Computed values

crystal & space group & case & theory & remark & result & measured \\
\hline
TiNbSiGe & Pmmm & - & r2SCAN+rVV10 & - & calculated band gap 0.00 eV & - \\
Mn$_{2}$SSe & C2/m & - & HSE06 & - & largest spin moment on one atom 4.387 μB & - \\
Ag$_{4}$In$_{2}$SnSb & Pmm2 & - & PBE+D3 & - & elastic Debye temperature 133.4 K & - \\
KLiNb$_{2}$O$_{6}$ & R3m & (0001) biaxial strain, ε = +0.8% & HSE06@PBE & - & calculated band gap 3.90 eV & - \\
Ag$_{5}$BiS$_{4}$ & Cmc2$_{1}$ & - & PBEsol & - & volume 20.1 Å³/atom & - \\
Zr$_{6}$C$_{5}$N & P-3m1 & - & r²SCAN & - & energy of formation -1.25 eV/atom & - \\
Sr$_{2}$SnZrO$_{6}$ & Fm-3m & - & PBEsol & - & volume 13.7 Å³/atom & - \\
cubic SrF2 & Fm-3m & - & PBE & - & lattice constant a 5.864 Å; density 4.137 g/cm³; mean distance to the nearest neighbour 2.539 Å & a = 5.78 Å, density 4.24 g/cm³ (theoretical full density) \\
Hf$_{3}$Ni$_{2}$Si$_{3}$ & Cmcm & (001) in-plane biaxial strain of -3%, no out-of-plane cell relaxation & r²SCAN & - & density of states within about 0.4 eV of the Fermi level 0.446 states/eV per atom & - \\
SnSi$_{5}$ & P3m1 & - & GFN1-xTB (tight binding) & without LO-TO splitting & top optical phonon 467 cm-1 & - \\
barium monosulfide & F-43m & - & PET-OMAD-S (machine-learned potential) & - & volume 42.3 Å³/atom & BaS (Fm-3m): volume 32.58 Å³/atom (diffraction) \\
Al$_{3}$BSb$_{2}$As$_{2}$ & Pmm2 & - & PBEsol & - & energy of formation 0.02 eV/atom & - \\